DFT results

PBEsol gives monoclinic silica (SiO2) in Cc, No. 9 (pressurized to 3 GPa) a cell volume per atom of 13.5 Å³/atom. Measurements on SiO2 (Cc) at ambient pressure find a volume of 14.65 Å³/atom (diffraction).